PET-OMat-S (machine-learned potential) predicts that tetragonal LaVO4 (space group I4_1/amd) (+2% (100) biaxial strain, out-of-plane dimension fixed) has an E(ε) − E(0) of 10.62 meV per atom and a mean in-plane stress (negative in compression) of 5.137 GPa.
DFT-PBEsol gives Ga2PAs (space group P3m1) (-1.5% equibiaxial strain in (0001)) an E(ε) − E(0) of 5.944 meV per atom and a mean in-plane stress (negative in compression) of -2.909 GPa.
HSE06@PBE gives Be4TeO7 (space group F-43m) (-1.5% equibiaxial strain in (111)) a calculated min. direct gap of 3.457 eV.
PET-OMat-S (machine-learned potential) predicts that MgZn7S6Se2 (space group P3m1) (+3% equibiaxial strain in (0001)) has an average volume per atom of 22.3 Å3/atom.
PW91 gives LaTaTe (space group P4/nmm) an electronic DOS in a window of about ±0.2 eV centered on the Fermi energy of 1.578 states/eV per atom.
DFT-PBEsol predicts that ScTaSbP (space group P-6m2) (+2.4% uniaxial strain parallel to [0001]) has a lattice constant a of 3.689 Å, a lattice parameter c of 26.69 Å, a theoretical density of 7.997 g/cm^3, a mean nearest-neighbour distance of 2.610 Å, a shortest Sc nearest-neighbour distance of 2.581 Å and a distance from scandium to the furthest atom in its first coordination sphere of 2.583 Å.
DFT-PBEsol predicts that shandite-type Co3Sn2S2 has a maximum local spin moment of 0.347 μ_B. Experimentally, it has an ordered moment of 0.269 μB (rhombohedral shandite-type kagome, for Co, 2 K, neutron powder diffraction).
WC gives AlAs (space group Cmcm) (remark: doubtful: it includes the strain energy of another functional's geometry) a ΔE_f of -0.24 eV/atom. In the lab, AlAs (zincblende, F-43m) shows a formation enthalpy of -0.6027 eV/atom (300 K).